Calculated properties

Crystal	Space group	System	Functional	Remark	Cell volume per atom [Å3/atom]	lab value
MgPb2I6	C2/m	-	r2SCAN+rVV10	-	40	-
Ag2CuF4	Cmce	(001) plane strained biaxially by +0.5%	SevenNet-0 (machine-learned potential)	doubtful: it relaxed to a cell whose proportions differ from the given one's by over 8%	16	-
Cu2TiSe2Te	Imm2	+1.5% biaxial strain in the (001) plane	DFT-r2SCAN	-	24	-
Rb2SBr4	I4/mmm	-	PET-OMat-S (machine-learned potential)	-	40	-
Ba2Au4CuGe3	P-4m2	-	DFT-PBEsol	-	22	-
RbYbSe2	R-3m	(0001) plane strained biaxially by -0.5%	DFT-r2SCAN	doubtful: two programs disagree under PBEsol	29	-
Co7Ni	Fm-3m	-	EAM (force field)	-	11	-
In2Al2PAs3	Cmmm	-	DFT-PBEsol	-	20	-
Ca2Ta3O8	C2/m	-	MACE-MPA-0 (machine-learned potential)	-	13	-
Ba2PbZr3O9	C2	(100) plane strained biaxially by +1.2%	PET-OMat-S+D3(BJ) (machine-learned potential)	-	15	-
AgInSe2	R-3m	+1% uniaxial strain along [11-20]	DFT-r2SCAN	-	23	unstrained AgInSe2 (I-42d): volume = 27.27 Å³/atom (diffraction)
Ni8B3C	P422	(110) plane strained biaxially by +2.4%	SevenNet-l3i5 (machine-learned potential)	-	9	-
chalcopyrite CuAlTe2	-	under uniaxial strain of +1.6% in the [100] direction	DFT-PBEsol	-	27	-
Ti2TaV3C4	P-3m1	under 12 GPa	r2SCAN+rVV10	-	11	-
AgMnS2	P63/mmc	-	DFT-r2SCAN	doubtful: it relaxed to a cell whose proportions differ from the given one's by over 8%	20	-
NbIrCo2	Amm2	-	DFT-r2SCAN	-	13	-
Rb4IrS4	C2/m	-	DFT-HSE06	not the ground state	33	-
ScIrCoGe	F-43m	under 10 GPa	PET-OMat-S (machine-learned potential)	-	14	-
ordered Sn0.5Ge0.5	C2/m	(010) plane strained biaxially by -1.2%	DFT-PBEsol	-	22	-
Ir3Ge7-type Mo3Sb7	-	under uniaxial strain of +1% in the [001] direction	PET-OMat-S (machine-learned potential)	-	23	-
AuCu2GeTe4	Ama2	-	SevenNet-0 (machine-learned potential)	-	28	-
IrCu4Ag	P3m1	under uniaxial strain of +3% in the [11-20] direction	DFT-PBEsol	-	13	-
delafossite CuAlO2	R-3m	under uniaxial strain of -1% in the [0001] direction	DFT-PBEsol	-	10	unstrained CuAlO2 (R-3m): volume = 10.04 Å³/atom (diffraction)
rock-salt ScP	Fm-3m	-	GAM	-	18	volume = 18.74 Å³/atom (diffraction)